Calculations on CsS2Sm (space group No. 166) with DFT-r2SCAN yield an atomic volume of 30.5 A^3/atom.

Calculations on AcAlBa2O5 (space group No. 140) with an estimate of Ce³⁺'s light (PBEsol ΔSCF and a learned potential's force constants, scaled to measurement) (remark: in a strongly distorted host) yield an estimated photon energy of 5d → 4f emission from trivalent cerium of 3.10 eV.